Calculated properties

Crystal	Symmetry	System	Functional	Remark	Highest zone-center phonon frequency [cm-1]	experiment
Ir₂TaMg	I4/mmm	-	PET-OMat-S (machine-learned potential)	without LO-TO splitting	330	-
alpha-tungsten trioxide	P4/ncc	+3% uniaxial deformation along [110], cell otherwise fixed	HSE06	doubtful; without LO-TO splitting	1095	-
SnLiKS₂	C2/m	pressure: 4 GPa	PET-MAD-S 1.6+D3(BJ) (machine-learned potential)	without LO-TO splitting	511	-
GaNiFeMn	F-43m	pressure: 5 GPa	PBEsol	without LO-TO splitting	274	-
HfO2	C2/m	-	PET-OMAD-S (machine-learned potential)	without LO-TO splitting	830	HfO2 (P21/c): highest zone-centre phonon = 773 cm⁻¹ (Raman scattering)
MgHg2Zn2S5	I-4m2	-	PET-MAD-S 1.6 (machine-learned potential)	without LO-TO splitting	378	-
WC-type ruthenium monoboride	-	-1% biaxial strain parallel to (10-10)	r²SCAN	without LO-TO splitting	563	-
Cu2GeS2Te	Imm2	-	SevenNet-l3i5 (machine-learned potential)	without LO-TO splitting	321	-
ordered HgBr₀.₅I₀.₅	P4₂cm	lattice parameters set to Au₂BrI values	rVV10	without LO-TO splitting	137	-
InMnGaF6	P312	+3% biaxial strain in the (0001) plane	PBEsol0	without LO-TO splitting	513	-
ordered Mg₀.₁₂₅Cd₀.₈₇₅Te	P3m1	-	r²SCAN	without LO-TO splitting	242	-
Li2HfZn3	P4/mmm	-	HSE06	without LO-TO splitting	356	-